First-principles data

Calculations on Sr₉C₂₈O₆ (space group #147) with r2SCAN+rVV10 yield an atomic volume of 12 Å3/atom.

Calculations on GdCuO2 (space group R-3m) with HSE06 yield an atomic volume of 16 Å3/atom.

Calculations on Ti2V3Tc4 (space group P-3m1) with r2SCAN yield a shear modulus of elasticity of 112 GPa and an E-modulus of 289 GPa.

With r2SCAN, we obtain for a neutral V_Si center in Lu₈Si₄O₁₉ (space group #1) a vacancy-induced change in total magnetic moment of 0.00 μB.

With PBEsol, we obtain for CaY₆ThC₁₀ (space group #6) a shear modulus of elasticity of 50 GPa and an E-modulus of 128 GPa.

With r2SCAN, we obtain for Ag₂AlO₂ (space group #166) an atomic volume of 12 Å3/atom.

Calculations on Li₂SrB₁₄ (space group #127) with HSE06 yield a calculated band-gap energy of 0.4 eV.

With r2SCAN+rVV10, we obtain for TlTaF8 (space group Fmm2) an atomic volume of 13 Å3/atom.

With r2SCAN, we obtain for Cu₃Ga (space group #194) (slab: large) a DFT-r2SCAN adsorption energy of atomic hydrogen of -0.27 eV, a DFT-r2SCAN adsorption energy of atomic sulfur of -1.02 eV and a difference in adsorption energies (H minus S) at the r²SCAN level of 0.75 eV.

With HSE06, we obtain for KVN₂ (space group #15) a calculated minimum direct band gap of 2.27 eV.

With r2SCAN, we obtain for a (221) slab of Heusler Cu₂TiIn a work function of 4.5 eV.

With r2SCAN, with a core hole, we obtain for ZrVSi (space group #129) (element: Zr) a mean Zr 3d5/2 BE (with core hole) of 178.61 eV and a span of 3d5/2 XPS binding energies over all zirconium sites of 0.00 eV.

With r2SCAN, we obtain for a neutral V_Se center in Li₇BiSe₂ (space group #12) (in the selenium-rich limit) an E_form of 4.8 eV.

With r2SCAN+rVV10, we obtain for silver(I) chloride (space group #63) an atomic volume of 24 Å3/atom. Measurements on AgCl (Fm-3m) find a volume of 21.33 Å³/atom (diffraction).

With SCAN, we obtain for LuAlO3 (space group Pnma) an atomic volume of 10 Å3/atom.

Calculations on a (101̄1) slab of Si₂C₃H₆ (space group #167) with r2SCAN yield a surface energy per unit area of 0.9 J m-2.